DFT results

formula	space group	functional	volume [Å³/atom]	expt.
Al1 Si1 Y1	#187	r²SCAN	20.1	Al1 Si1 Y1 (Cmcm): volume 19.57 Å³/atom (diffraction)
YMg3Ni2	C2/m	r²SCAN	20.0	-
Au1 Ba1 Li1 S2	#13	r2SCAN+rVV10	24.2	-
Au2 Cu1 La8	#12	r²SCAN	30.6	-
Pd1 Ta5	#65	r²SCAN	17.4	-
Al1 Mg2 Si1	#11	r²SCAN	19.0	-
YbAl3AmO7	Cmm2	r²SCAN	12.8	-
Y2Cu4InGe3	P-4m2	r²SCAN	17.4	-
C1 Ir2 La2 Si2	#12	r²SCAN	19.1	-
Ti2NiGa3	Pmm2	r²SCAN	14.6	-
Br4 Cl2 Rb2 Th1	#12	r2SCAN+rVV10	35.0	-
Au2 Cl1 I3 K6	#12	r2SCAN+rVV10	38.2	-
Sc2 Se3 Y1	#71	r²SCAN	21.6	-
F6 Rb1 W1	#2	r2SCAN+U	16.1	-
Mo2 Pt1 Ta3	#123	r²SCAN	16.7	-
I6 K3 Na1 Tl2	#12	r2SCAN+rVV10	41.1	-
Bi1 Hf1 Se1	#12	r2SCAN+rVV10	25.9	-
F11 Fe1 Zr2	#72	r2SCAN+U	13.6	-
ScNbFe4	F-43m	r²SCAN	14.1	-
Ag1 Fe2 Sc6	#71	r²SCAN	20.4	-
K3 Rb1 Te6 Th2	#12	r2SCAN+rVV10	39.5	-
La2Ir4As3P	P-4m2	r²SCAN	18.3	-
B4 Dy1 Ru4	#142	r²SCAN	11.5	-
Br4 Co1 Li2	#10	r2SCAN+U	23.1	-